Calculated properties

## monoclinic Ba2Ni5Ge4 [C2/m], +1.6% isotropic strain within the (010) plane
r²SCAN results
longest Ba–neighbour distance in the first coordination sphere: 4.135 Å
strain component in the direction normal to (010): -0.769 %

## hexagonal cadmium(II) telluride (CdTe) [P6_3/mmc]
PBE results
remark: doubtful
density of electronic states g(E) within roughly 0.2 eV on either side of the Fermi level: 0.212 states/eV per atom

## tetragonal SnSiO4 [I4_1md]
optB88-vdW results
electron effective mass: 0.27 m0

## tetragonal ZrNb2N3 [I4/mmm]
MACE-MPA-0 (machine-learned potential) results
formation energy: -1.24 eV atom⁻¹

## AuMnC2O6 [R-3]
PBE results
density of electronic states g(E) within roughly 0.2 eV on either side of the Fermi level: 0.380 states/eV per atom
spin polarisation of the electronic states near the Fermi level: 99.99 %
highest spin moment of any atom: 3.410 μ_B

## hexagonal dipalladium silicide (Pd2Si) [P-62m], 2.5 GPa
PBEsol results
remark: without LO-TO splitting
ω_max(Γ): 377 1/cm

## cubic rubidium bromide (RbBr) [Fm-3m], lattice parameters set to RbCl values
PBEsol results
calculated band gap: 4.56 eV
expt.: unstrained RbBr (Fm-3m): band gap = 7.7 eV (single crystal)

## hexagonal SiSn [P6_3mc], initially P63mc, polymorph 2
PBEsol results
atomic volume: 26.9 Å³ per atom

## tetragonal copper monoxide (CuO) [P4_2/mmc], 4 GPa
PET-MAD-S 1.6 (machine-learned potential) results
atomic volume: 10.4 Å³ per atom
expt.: CuO (C2/c) at ambient pressure: volume = 10.13 Å³/atom (diffraction)

## tetragonal Ba2ZnN2 [I4/mmm], -2% isotropic strain within the (100) plane
r²SCAN results
electron effective mass: 0.63 m0

## cubic Sr2OsGaO6 [Fm-3m]
r2SCAN+D3(BJ) results
remark: not the ground state
calculated band gap: 0.74 eV

## rhombohedral PbBi2TiO6 [R3], +1% isotropic strain within the (0001) plane
PBEsol results
E_strain: 1.682 meV per atom
mean in-plane stress (negative in compression): 1.900 GPa